r2SCAN predicts that Y2CuGe4O12 [P-1, No. 2] has a hole mass (at 20° from the normal to the bc plane) of 2.6 m_e, a hole mass (at 13° from the normal to the ab plane) of 2.9 m_e and a hole mass (at 17° from b) of 23 m_e.
r2SCAN+U gives SrNi3(CO3)4 [R32, No. 155] a bulk over shear modulus of 2.98, a longitudinal sound speed of 6.62 km/s, a transverse sound speed of 3.18 km/s, a mean sound speed of 3.58 km/s, a Debye temperature of 490 K and a minimum lattice thermal conductivity of 1.5 W/(m K).
r2SCAN gives Cu2Au3Al2 [C2/m, No. 12] a calculated band gap of 0.00 eV.
r2SCAN gives Hf2InN [R3m, No. 160] an electrons per atom (filled shells, N 2p) of 4.0 and a band centre from the Fermi level (filled shells, N 2p) of -5.87 eV.
r2SCAN gives Sc2Ni5B4 [C2, No. 5] a reflectance (450 nm) of 45 %, a reflectance (550 nm) of 52 %, a reflectance (633 nm) of 55 % and a reflectance (650 nm) of 55 %.
r2SCAN gives MnPd5In2 [Fmmm, No. 69] a quadrupole coupling size (In) of 69.7 MHz and a highest NQR line (In) of 11.6 MHz.
r2SCAN predicts that Hf2Pd9Cu [P4/mmm, No. 123] has a reflectance (450 nm) of 63 %, a reflectance (550 nm) of 59 %, a reflectance (633 nm) of 53 % and a reflectance (650 nm) of 52 %.
r2SCAN predicts that RaSrGa4O8 [Imm2, No. 44] has an electron density of states mass of 0.35 m_e, an effective density of conduction states at 300 K of 5.2e+18 per cm³, a distance to the next conduction band of 3.21 eV, a hole mass of 4.4 m_e, a hole density of states mass of 7.1 m_e and an effective density of valence states at 300 K of 4.8e+20 per cm³.
Experiment gives HgS (F-43m) a volume of 25.05 Å³/atom (diffraction). r2SCAN+rVV10 predicts that HgS [Fddd] has a volume of 33.8 Å³ per atom.
r2SCAN+U gives Ba2Ce(CO3)3F [P21/m] a magnetisation of 0.054 T.
r2SCAN predicts that SrMg3Rh [P2_1/m, No. 11] has a plasma frequency of 3.85 eV, a rms Fermi velocity of 5.19 ×10⁵ m/s, a resistivity times mean free path of 18.7 ×10⁻¹⁶ Ω m², a lowest plasma frequency of 3.32 eV, a highest plasma frequency of 4.42 eV and a resistivity times mean free path along best axis of 14.9 ×10⁻¹⁶ Ω m².
r2SCAN+rVV10 shifted to the HSE06 gap predicts that C12H12Cl4CuN2 [P-1, No. 2] has a calculated onset above band gap of 0.03 eV, an onset of direct absorption at 10 per μm of 3.37 eV, a direct absorption at 589 nm of 0.00 per μm and an efficiency of an ideal solar cell 0.5 μm thick by direct absorption of 6.5 %.
r2SCAN gives Rh3P2 [P-4m2, No. 115] an absorption of a small sphere in water (400 to 700 nm) of 9.9 μm²/μm³ and an absorption of a small sphere in water (700 to 1350 nm) of 5.8 μm²/μm³.
r2SCAN+rVV10 gives C10H17NO3 [P2_1, No. 4] an electrons per atom (filled shells, N 2p) of 3.4 and a band centre from the valence band top (filled shells, N 2p) of -4.39 eV.
r2SCAN+rVV10 predicts that La2AgSb [P4/mmm] has a field gradient Vzz (La) of 3.93 ×10²¹ V/m², a field gradient's asymmetry (La) of 0.10, a quadrupole coupling size (La) of 19.6 MHz, a highest NQR line (La) of 4.19 MHz, a field gradient Vzz (Ag) of -4.91 ×10²¹ V/m² and a field gradient's asymmetry (Ag) of 0.00.
r2SCAN gives LaAlS3 [P2_1/c, No. 14] a calculated least direct gap of 2.15 eV.